Calculations on potassium palladium fluoride (KPdF3) (Pnma, orthorhombic) (transition: Néel) with r²SCAN linear response yield a θ_CW (linear response) of -905 K, a spin-wave bandwidth (linear response) of 323 meV and a linear-response magnon speed of 122.6 km/s.

Calculations on Co2O4Si (I-42d, tetragonal) with r²SCAN+U yield an average volume per atom of 12 Å^3/atom. In experiments on Co2O4Si (Pnma), the volume is 10.57 Å³/atom (diffraction).

With hybrid DFT (HSE06), we obtain for Li2SnN2 (P-3m1) a formation enthalpy of -0.3 eV atom⁻¹.

Calculations on manganese beryllium silicide (MnBeSi) (P4/nmm, tetragonal) with DFT (r2SCAN) yield a volumetric mass density of 4.56 g/cm^3, an energy of cohesion of 4.00 eV atom⁻¹ and a density of states at the Fermi level of 0.224 per eV per atom.

With hybrid DFT (HSE06), we obtain for AgHgGaSe3 (C2221) a calculated energy gap of 1.5 eV.

With r²SCAN+U, we obtain for cadmium manganese oxide (CdMn2O3) (P-3m1, trigonal) a magnetic moment per atom of 0.0 μB per atom.

Calculations on intermetallic OsBe (Pm-3m, cubic) with DFT (r2SCAN) yield a calculated energy gap of 0.0 eV.

With DFT (r2SCAN), we obtain for uranium manganese boride (UMnB4) (Cmmm, orthorhombic) a calculated energy gap of 0.0 eV.

Calculations on Cs2Si2S5 (R3) with hybrid DFT (HSE06) yield a calculated energy gap of 4.4 eV.

With hybrid DFT (HSE06), we obtain for cesium beryllium fluoride (CsBeF3) (Pnma, orthorhombic) a calculated minimum direct energy gap of 8.74 eV, a volumetric mass density of 3.45 g/cm^3 and an energy relative to competing phases of -11 meV/atom.

Calculations on (AsCl3)2(Cl2)2(Br2Cl2) (P-1) with PBE+D3 yield a formation enthalpy of -0.4 eV atom⁻¹.

With r²SCANh, we obtain for CaK6N8O24 (R3m, rhombohedral) a volumetric mass density of 2.13 g/cm^3 and an energy relative to competing phases of 20 meV/atom.

With DFT (r2SCAN), we obtain for cesium copper nickel fluoride (CsCu3NiF12) (R-3m, rhombohedral) a volumetric mass density of 3.96 g/cm^3, an energy relative to competing phases of -4 meV/atom, an energy of cohesion of 3.62 eV atom⁻¹ and a density of states at the Fermi level of 0.24 per eV per atom.

With DFT (r2SCAN), we obtain for sodium platinum hydride (NaPt3H4) (Pm-3n, cubic) an average volume per atom of 10 Å^3/atom.

With DFT (PBE), we obtain for Rb2CuAlCl6 (C2) a calculated energy gap of 3.2 eV.

With hybrid DFT (HSE06), we obtain for BaLu2ThO6 (Pmc21) a calculated energy gap of 5.9 eV.

With DFT (r2SCAN), we obtain for intermetallic BaIn2 (P6/mmm, hexagonal) a rigidity modulus of 21 GPa and a Young modulus of 52 GPa.

Calculations on iron titanium oxide (FeTiO3) (Cc, monoclinic) with r²SCAN+U yield a rigidity modulus of 72.8 GPa and a Young modulus of 192 GPa.

Calculations on Na5B3O6(C2O4) (P-1) with DFT (r2SCAN) yield a volumetric mass density of 2.16 g/cm^3, an energy relative to competing phases of 178 meV/atom and an energy of cohesion of 5.36 eV atom⁻¹.

With r²SCAN+rVV10, we obtain for BaAl2Te4 (Ama2) a volumetric mass density of 4.68 g/cm^3, an energy relative to competing phases of 20 meV/atom and an energy of cohesion of 3.86 eV atom⁻¹.

With r²SCAN+U, we obtain for barium iron oxide (BaFeO3) (P-3m1, trigonal) a formation enthalpy of -2.2 eV atom⁻¹.

Calculations on PbFCl-type EuBrF (P4/nmm) with r²SCAN+rVV10 (remark: the magnetic order is undecided) yield a maximum local magnetic moment of 6.77 μB, a magnetisation μ_0M of 1.30 T and a magnetic energy difference ΔE = E_other − E_FM (lowest-energy other order) of 0.0 meV per magnetic atom.

Calculations on strontium cobalt iron oxide (Sr2CoFeO6) (I4/mmm, tetragonal) with hybrid DFT (HSE06) yield a Heyd–Scuseria–Ernzerhof (HSE06) energy gap E_g of 0.00 eV.

With DFT (r2SCAN), we obtain for silver chromium titanium sulfide (AgCrTiS4) (P2/m, monoclinic) an average volume per atom of 19 Å^3/atom.